Simulation summary

With r²SCAN, we obtain for tetragonal WFeNi6 intermetallic (No. 123) (pressurized to 2.5 GPa) an average DOS within approximately ±0.2 eV of the Fermi level of 0.882 states/eV per atom, a spin polarization near the Fermi level of -6.81 % and a maximum site-projected spin moment of 3.266 μ_B.
Calculations on tetragonal UFe4Si4 (uranium iron silicide) (No. 87) ((001) plane strained biaxially by +3.6%, remaining dimensions unchanged) with PBEsol+SOC (remark: not the ground state) yield an average DOS within approximately ±0.2 eV of the Fermi level of 1.314 states/eV per atom, a maximum site-projected spin moment of 1.674 μ_B and a maximum absolute m_orb over all atomic sites of 1.977 μ_B.
Calculations on Ti5Mo4Al (P4/mmm) with r²SCAN+rVV10 yield an average DOS within approximately ±0.2 eV of the Fermi level of 1.272 states/eV per atom.
Calculations on Hf2B3C (Imm2) (-3% uniaxial strain along [010], other dimensions held) with r²SCAN yield an average DOS within approximately ±0.2 eV of the Fermi level of 0.269 states/eV per atom, a strain energy of 10.81 meV/atom and a uniaxial normal stress (compression negative) of -12.17 GPa.
With HSE, we obtain for TiRuNi3Al3 (Amm2) (+1.6% uniaxial strain along [100]) an average DOS within approximately ±0.2 eV of the Fermi level of 0.347 states/eV per atom.
With HSE, we obtain for monoclinic LiScTaCoCu2Al3 (No. 6) ((001) plane strained biaxially by +1.6%, remaining dimensions unchanged) an average DOS within approximately ±0.2 eV of the Fermi level of 0.468 states/eV per atom, a strain energy of 5.387 meV/atom and a mean in-plane normal stress in the tension-positive convention of 3.435 GPa.
With r²SCAN+D3(BJ), we obtain for trigonal W2NbS2Se2Te2 (No. 156) an average DOS within approximately ±0.2 eV of the Fermi level of 0.510 states/eV per atom.
Calculations on tetragonal CaAg2Ge2 (calcium silver germanide) (No. 139) ((001) biaxial strain, ε = +1.5%) with SCAN yield an average DOS within approximately ±0.2 eV of the Fermi level of 0.287 states/eV per atom.
With GGA-PBEsol, we obtain for Ca4Zn2N2BiSb (P4/mmm) (+1.5% shear strain between [001] and [110]) an average DOS within approximately ±0.2 eV of the Fermi level of 0.101 states/eV per atom, a strain energy of 0.832 meV/atom and a tangential stress of 0.891 GPa.
With GGA-PBEsol, we obtain for cubic Laves phase ZrCr2 ((111) biaxial strain, ε = +1.5%) an average DOS within approximately ±0.2 eV of the Fermi level of 0.675 states/eV per atom, a strain energy of 4.617 meV/atom and a mean in-plane normal stress in the tension-positive convention of 3.484 GPa.
Calculations on rhombohedral Y2Hf2Rh3 intermetallic (No. 166) with MS2 yield an average DOS within approximately ±0.2 eV of the Fermi level of 0.560 states/eV per atom.
Calculations on MgSc4Al5 (P4/mmm) (-1.5% biaxial strain in the (001) plane) with HSE yield an average DOS within approximately ±0.2 eV of the Fermi level of 0.424 states/eV per atom, a strain energy of 2.218 meV/atom and a mean in-plane normal stress in the tension-positive convention of -1.107 GPa.
Calculations on tetragonal Nb4CrCuB4 (niobium chromium copper boride) (No. 83) with HSE yield an average DOS within approximately ±0.2 eV of the Fermi level of 0.166 states/eV per atom.
With GGA-PBEsol, we obtain for tetragonal HfVCoSi2 (hafnium vanadium cobalt silicide) (No. 119) (at the lattice parameters of HfZrCoSi2) an average DOS within approximately ±0.2 eV of the Fermi level of 1.123 states/eV per atom, a spin polarization near the Fermi level of 53.28 %, a maximum site-projected spin moment of 1.958 μ_B, a MAE (positive for easy axis) of 0.096 meV/atom, a magnetocrystalline anisotropy energy density (positive for an easy axis) of 0.951 MJ/m³ and an orbital magnetic moment μ_L of the most magnetic species of -0.072 μ_B.
With GGA-PBEsol, we obtain for monoclinic Mg2ScWO6 (magnesium scandium tungsten oxide) (No. 12) (remark: doubtful: a missing or small moment may come from starting with too little spin, or none) an average DOS within approximately ±0.2 eV of the Fermi level of 0.433 states/eV per atom.
With GGA-PBEsol, we obtain for cubic PuSb (plutonium antimonide) (No. 225) ((001) plane strained biaxially by +2.25%, remaining dimensions unchanged) an average DOS within approximately ±0.2 eV of the Fermi level of 4.362 states/eV per atom, a mean carrier speed at the Fermi energy of 0.651 10⁵ m/s, a spin polarization near the Fermi level of 97.63 %, a maximum site-projected spin moment of 5.032 μ_B, a strain energy of 15.95 meV/atom and a mean in-plane normal stress in the tension-positive convention of 3.658 GPa. In the lab, unstrained PuSb (Fm-3m) shows an ordered moment of 0.75 μB (single crystal, for Pu, neutron diffraction).
Calculations on orthorhombic FePtNi2Si5 (iron platinum nickel silicide) (No. 44) with r²SCAN yield an average DOS within approximately ±0.2 eV of the Fermi level of 0.385 states/eV per atom and a spin polarization near the Fermi level of -17.55 %.
Calculations on hexagonal FeMg6Ge2 (iron magnesium germanide) (No. 189) ((11-20) biaxial strain, ε = -4.5%) with HSE yield an average DOS within approximately ±0.2 eV of the Fermi level of 0.257 states/eV per atom, a spin polarization near the Fermi level of -19.72 % and a maximum site-projected spin moment of 3.055 μ_B.
Calculations on monoclinic Co2Se3 (cobalt selenide) (No. 11) with GGA-PBEsol yield an average DOS within approximately ±0.2 eV of the Fermi level of 0.686 states/eV per atom.
With r²SCAN+SOC, we obtain for cubic MgTaPt2 intermetallic (No. 225) an average DOS within approximately ±0.2 eV of the Fermi level of 0.647 states/eV per atom.
Calculations on TiNbN (P4/nmm) (on the lattice of ZrNbN) with optB86b-vdW yield an average DOS within approximately ±0.2 eV of the Fermi level of 0.570 states/eV per atom.
With HSE, we obtain for cubic RhLi7 intermetallic (No. 225) an average DOS within approximately ±0.2 eV of the Fermi level of 0.294 states/eV per atom.
With HLE17, we obtain for Hf2Ti2In (Pmmm) (+1% biaxial strain in the (001) plane) an average DOS within approximately ±0.2 eV of the Fermi level of 1.291 states/eV per atom.
With r²SCAN, we obtain for Co7Pd (P-6m2) (+1% biaxial strain in the (10-10) plane) an average DOS within approximately ±0.2 eV of the Fermi level of 0.783 states/eV per atom, a spin polarization near the Fermi level of -68.36 % and a maximum site-projected spin moment of 1.904 μ_B.
With PBEsol+SOC, we obtain for tetragonal SrRhHgGa2 intermetallic (No. 123) (at the lattice parameters of SrCoHgGa2) an average DOS within approximately ±0.2 eV of the Fermi level of 0.506 states/eV per atom.
Calculations on tetragonal Pt6GaGe (platinum gallium germanide) (No. 121) ((001) biaxial strain, ε = -0.8%) with HSE yield an average DOS within approximately ±0.2 eV of the Fermi level of 0.420 states/eV per atom, a strain energy of 1.374 meV/atom and a mean in-plane normal stress in the tension-positive convention of -1.795 GPa.
Calculations on orthorhombic NbSe2 (niobium selenide) (No. 42) with r²SCAN+D3(BJ) yield an average DOS within approximately ±0.2 eV of the Fermi level of 0.910 states/eV per atom and a mean carrier speed at the Fermi energy of 2.371 10⁵ m/s.
Calculations on trigonal Hf3ZrBi2As2 (hafnium zirconium bismuth arsenide) (No. 156) with r²SCAN yield an average DOS within approximately ±0.2 eV of the Fermi level of 0.252 states/eV per atom, a modulus of rigidity (Hill average) of 59.06 GPa, an E_VRH of 150.5 GPa, a C11 of 160.0 GPa, a C12 of 77.54 GPa and a C13 of 87.65 GPa.
Calculations on tetragonal Ti5Se4 (titanium selenide) (No. 87) (pressurized to 5 GPa) with HSE yield an average DOS within approximately ±0.2 eV of the Fermi level of 0.501 states/eV per atom.
Calculations on PbNbF6 (Fm-3m) with MS2 (remark: doubtful: the average over energy may be far from the value at the Fermi level itself, and can even change the other way) yield an average DOS within approximately ±0.2 eV of the Fermi level of 1.863 states/eV per atom.
Calculations on tetragonal Ba2AgCd4Al3 intermetallic (No. 115) (at the lattice parameters of Ba2AgIn4Al3) with HSE (remark: doubtful) yield an average DOS within approximately ±0.2 eV of the Fermi level of 0.509 states/eV per atom.
Calculations on tetragonal CaCuZn2Se4 (calcium copper zinc selenide) (No. 121) with TASK yield an average DOS within approximately ±0.2 eV of the Fermi level of 0.984 states/eV per atom.